Calculated properties

When MoB2 (P6/mmm) is measured, the volume is 8.27 Å³/atom (diffraction).
Q: What does r2SCAN give for MoB₂ [C2/m]?
A: The mean atomic volume is 9.5 A^3/atom.

Q: What does r2SCANh give for ZnAlBO4 [Pnma]?
A: The magnetic moment per atom is 0.00 μB/atom.

Q: What does r2SCAN give for an ordered Mg₀.₁₂₅Cd₀.₈₇₅Te₀.₀₆₂₅S₀.₉₃₇₅(001) slab [P4/mmm]?
A: The surface formation energy is 0.31 J/m^2.

Task: estimate the DD-r2SCANH with spin-orbit coupling result for tetragonal inverse spinel Mg₂SnO₄.
Answer: calculated band-gap energy 6.38 eV

Q: What does G0W0 from r2SCAN give for Rb2Zn2ThSeS4 [Cmcm] (start: r²SCAN)?
A: The lowest direct r2SCAN+G0W0 bandgap is 2.93 eV and the offset of the smallest direct gap above the band gap in G0W0 starting from r2SCAN is 0.04 eV.

Q: What does r2SCAN give for Li₁₃InNb₁₄O₂₈ [R3]?
A: The magnetic moment per atom is 0.00 μB/atom.

Q: What does r2SCAN give for Zr₅Si₂SbO [Cmcm]?
A: The bulk modulus is 148 GPa.

Q: What does r2SCAN give for K16Mo7O29 [Pm]?
A: The calculated band-gap energy is 1.26 eV.

Task: estimate the r2SCAN result for a Co₂Al₂Ge(112̄0) slab [P3̄m1] (treated as non-magnetic).
Answer: WF 4.79 eV

Q: What does r2SCAN give for the (10-11) surface of Y6Ni23 [P3m1]?
A: The surface formation energy is 1.87 J/m^2.

Task: estimate the r2SCAN result for a Hf₃Zn₃N(111) slab [Fd3̄m].
Answer: surface formation energy 1.91 J/m^2

Q: What does HSE06 give for Cs₄Rb₆K₄Si₄Te₃F₂₄ [R3̄m]?
A: The calculated E_g^dir is 3.17 eV and the bandgap calculated with spin–orbit coupling (SOC) is 2.80 eV.

Task: estimate the r2SCAN result for the (001) surface of Na2Zr7N10 [P21/m] (remark: may be polar).
Answer: surface formation energy 1.94 J/m^2

Q: What does G0W0 from r2SCAN (with r2SCAN's spin-orbit coupling added) give for BiAsO₃ [P2₁/c]?
A: The calculated direct bandgap E_g,dir (G0W0 with SOC) is 3.91 eV and the lowest direct bandgap relative to the fundamental bandgap (one-shot GW with spin-orbit interaction) is 0.05 eV.

Task: estimate the r2SCAN result for a Nd₃TaN₄(221) slab [C2/c] (remark: on (221), N next to Nd, H to N).
Answer: NH₃ dissociated-state energy with the fragments next to each other (r2SCAN meta-GGA) -1.41 eV

Q: What does HSE06 give for V4WMo3O22 [Cc]?
A: The calculated E_g^dir is 2.47 eV.

Q: What does r2SCAN+rVV10 give for a Sr₂HgBi(100) slab [P4/mmm]?
A: The surface formation energy is 0.64 J/m^2.

Task: estimate the r2SCAN result for a HfGeSi(151) slab [Cmcm].
Answer: surface formation energy 1.43 J/m^2

Q: What does r2SCAN+rVV10 give for As₆S₅ [P1] (treated as non-magnetic)?
A: The enthalpy of formation is -0.11 eV per atom.

Task: estimate the r2SCAN result for Ca3Al2Sn2SiO12 [I4122] (no spin).
Answer: volumetric mass density 4.44 g/cm3 and cohesive energy E_c 5.87 eV per atom

Task: estimate the r2SCAN+rVV10 result for a Na₃LuBi₂Te₆(112̄) slab [C2/m].
Answer: surface formation energy 0.50 J/m^2

Q: What does r2SCAN give for Cu2S [Cmcm]?
A: The modulus of rigidity is 23 GPa and the Young's modulus of elasticity is 60 GPa.

Q: What does r2SCAN+rVV10 give for Sr₃Sn₂Se₅ [P1]?
A: The bulk modulus is 36 GPa.

Task: estimate the r2SCAN result for NaAlO₂ [Cm].
Answer: bulk modulus 89 GPa